Calculated properties

At the PW91 level, hexagonal close-packed germanium shows a DOS within ~0.2 eV of E_F of 0.417 states/eV per atom and a mean carrier speed at the Fermi energy of 14.70 10⁵ m/s.
According to MACE-MPA-0 (machine-learned potential), orthorhombic TaVN₂ [Imm2] has a ΔE_f of -0.97 eV/atom.
According to PBE+D3(BJ), an isolated sheet of monoclinic HfZrS₄ [C2/m] (1 ML) has an energy of cleavage of 0.40 J/m².
According to r2SCAN+D3(BJ), an isolated sheet of monoclinic Sn₄Se₅S₃ [Cm] (1 ML) has an energy of cleavage of 0.29 J/m².
According to optB88-vdW, neutral antisite W on the Zr sublattice in cubic HfZrW₄ [F4̄3m] (24 atoms/cell) has a DOS within ~0.4 eV of E_F of 0.496 states/eV per atom.
At the PBEsol level, cubic perovskite potassium zinc fluoride shows a volume per atom of 13.3 Å³/atom. Experimentally, KZnF3 (Pm-3m) has a volume of 13.29 Å³/atom (diffraction).
At the bond-order (force field) level, hexagonal Cd₃Se₂Te [P6₃mc] shows a volume per atom of 29.6 Å³/atom.
At the HSE06 level, tetragonal arsenic pentafluoride (AsF₅) [I4/m] shows a calculated electronic band gap of 6.22 eV.
At the PET-OMat-S (machine-learned potential) level, orthorhombic In₂GaN₃ [Cmc2₁] shows a VRH shear modulus G of 65.20 GPa and an isotropic Young's modulus in the Voigt–Reuss–Hill (VRH) scheme of 167.7 GPa.
According to MACE-MPA-0 (machine-learned potential), ilmenite-type calcium stannate (0001) (d_slab = 5.1 Å) has a surface energy γ of 0.84 J/m².
According to r²SCAN, neutral interstitial O in cubic Ti₃AlC [Pm3̄m] (40 atoms/cell) has a DOS within ~0.4 eV of E_F of 0.605 states/eV per atom.
According to LDA, rhombohedral Al₂PAs (112̄0) [R3m] (d_slab = 9.9 Å) (remark: doubtful: it includes the strain energy of another functional's geometry) has a surface energy γ of 0.97 J/m².